Computed values

compound, symmetry, theory, result, measured
AgAlSe2, P-4m2, r2SCAN, "lowest ω_opt(Γ) (< 0 if imaginary) 47.85 cm-1; orientation-averaged phonon thermal conductivity at 300 K 1.757 W/m·K; κ_L (⊥ c, 300 K) 2.072 W/m·K; direction-averaged lattice contribution to the thermal conductivity at 300 K with every element isotopically pure 1.766 W/m·K", -
zinc-blende AlN, -, LDA, calculated smallest direct gap 4.368 eV, "AlN (F-43m): smallest direct gap = 5.93 eV (film, spectroscopic ellipsometry)"